## BaBeO$_2$ (space group Cmcm)
r2SCAN results
density: 3.93 g/cm³
decomposition energy ΔE$_d$ (compound minus competing phases): 62 meV per atom
cohesion energy: 5.73 eV/atom

## TlMg$_3$In$_5$Te$_{12}$ (space group I-4)
r²SCAN+rVV10 results
total magnetic moment per atom: 0.00 μB/atom

## BeRh$_2$O$_4$ (space group Pnma)
HSE06 results
calculated VBM–CBM gap: 2.85 eV

## TiSi5O12 (space group C2)
r2SCAN results
incompressibility: 24 GPa

## Li$_2$CaNi$_3$O$_8$ (space group P4$_3$32)
r2SCAN results
modulus of rigidity (G): 60 GPa
Young's modulus: 153 GPa

## Hf3ZrO8 (space group P-1)
G₀W₀@r²SCAN results
calculated QP gap at the G0W0 level: 6.01 eV

## BaSr$_8$CaBe$_4$Ti$_2$N$_{12}$ (space group P4/nmm)
r2SCAN results
heat of formation: -1.15 eV/atom

## KAl$_7$Si$_2$F$_{30}$ (space group R-3m)
r2SCAN results
incompressibility: 32 GPa

## AuScW$_2$N$_4$(01-12) surface (space group R-3m)
r2SCAN results
WF: 4.06 eV

## La$_2$WO$_6$ (space group P2$_1$2$_1$2$_1$)
HSE06 results
calculated minimum direct band gap: 4.86 eV

## Hf5Ta3N12 (space group R-3), (0001) surface
r2SCAN results
WF: 5.67 eV

## Zr5Ga2C3 (space group R-3m)
r2SCAN results
calculated VBM–CBM gap: 0.00 eV

## Sr4Cd2As2Se3 (space group P-3m1), (01-17) surface
r²SCAN+rVV10 results
surface energy per unit area: 0.59 J m⁻²

## KLaCu2Sb2S6 (space group Pmn21)
r²SCAN+rVV10 results
heat of formation: -0.97 eV/atom

## PaS$_2$ (space group P-3m1)
r²SCAN+rVV10 results
calculated minimum direct band gap: 0.33 eV

## K$_3$Sr$_2$Ca$_2$Bi$_3$F$_{20}$ (space group Cmm2)
r2SCAN results
heat of formation: -3.34 eV/atom

## CaCdHf$_2$O$_6$ (space group R-3)
r2SCAN results
incompressibility: 149 GPa

## V$_6$ReTc (space group I4/mmm)
r2SCAN results
average volume per atom: 13.4 Å³ per atom

## Sc$_4$RuRhPb$_2$ (space group P4/mmm)
r2SCAN results
average volume per atom: 20.5 Å³ per atom

## Ca$_2$Sc$_3$HfO$_8$ (space group Pmn2$_1$), neutral O monovacancy
r2SCAN results
ΔM$_{tot}$ per vacancy: 0.00 μ_B

## germanium(II) sulfide (space group P6$_3$mc)
optB86b-vdW results
density: 4.04 g/cm³
decomposition energy ΔE$_d$ (compound minus competing phases): 31 meV per atom
measured: GeS (amorphous): density 3.31 g/cm³ (red-brown form, specific gravity)

## Sc$_2$NiIr (space group Fm-3m), neutral Ni monovacancy, Ni-rich
r2SCAN results
E$_f$: 0.66 eV

## CaLaSc3RuSn2 (space group P4/mmm)
r2SCAN results
total magnetic moment per atom: 0.00 μB/atom

## Sr5As2Te2 (space group Cmcm)
r²SCAN+rVV10 results
total magnetic moment per atom: 0.00 μB/atom

## Sr$_2$CaF$_6$ (space group P3$_1$12)
a hybrid's calculation of manganese's light (HSE06 ΔSCF on r²SCAN+U's structure, scaled to measurement) results
photon energy of Mn(II) emission: 2.42 eV

## Ti3Ru6AlSi2 (space group C2/m), (22-1) surface
r2SCAN results
surface energy per unit area: 2.82 J m⁻²

## Zn$_3$BeAlAsS$_4$ (space group P1)
r2SCAN results
incompressibility: 77 GPa

## W$_2$B$_3$ (space group P-3m1)
a search for other structures (r²SCAN, from learned potentials' guesses) results
relative energy of the lowest competing CSP structure (this crystal = 0): -51 meV per atom

## Ta4MnSi3 (space group I4/mcm), (101) surface
r2SCAN results
surface energy per unit area: 2.74 J m⁻²

## Pb$_2$Ti$_3$O$_8$(100) surface (space group C2/m)
the study of adsorption in HSE06+D4 (starting from r²SCAN+rVV10's structures) results
energy of adsorption of CO from the D4-corrected HSE06 hybrid functional: -0.26 eV

## OsIn$_2$Ga(212) surface (space group P4$_2$/mnm)
r²SCAN+rVV10 results
remark: may be polar
surface energy per unit area: 1.52 J m⁻²

## Li$_8$ThO$_6$ (space group R-3)
r2SCAN results
heat of formation: -2.37 eV/atom